DFT results

| Compound | Symmetry | measured | Theory | Remark | top zone-centre optical mode [cm-1] |
|---|---|---|---|---|---|
| LaNiSb$_{2}$ | #129 | - | r²SCAN | has imaginary modes; without LO-TO splitting | 203 |
| alpha-Ti | P63/mmc | - | r²SCAN | without LO-TO splitting | 173 |
| K$_{2}$Na(NH$_{2}$)$_{3}$ | #84 | - | r²SCAN | without LO-TO splitting | 3455 |
| La$_{3}$YFe$_{4}$O$_{12}$ | #6 | - | r²SCAN+U | without LO-TO splitting | 660 |
| Ti$_{3}$RuO$_{8}$ | #71 | - | r²SCAN | has imaginary modes; without LO-TO splitting | 794 |
| marcasite-type OsAs$_{2}$ | - | - | r²SCAN | without LO-TO splitting | 322 |
| Ba4Fe2S4I5 | I4/m | - | r²SCAN+rVV10 | without LO-TO splitting | 401 |
| boron triiodide | #176 | - | r²SCAN+rVV10 | without LO-TO splitting | 684 |
| TlCuThSe$_{3}$ | #63 | - | r²SCAN+rVV10 | without LO-TO splitting | 210 |
| 2H-molybdenum sulfide selenide | #186 | MoSeS (P3m1): highest zone-centre phonon = 442 cm⁻¹ (film, 1 layer, 10 K, Raman) | r²SCAN+rVV10 | without LO-TO splitting | 442 |
| Y$_{2}$Ni$_{2}$In | #65 | - | r²SCAN | without LO-TO splitting | 217 |
| YScGeO$_{5}$ | #15 | - | r²SCAN | has imaginary modes; without LO-TO splitting | 810 |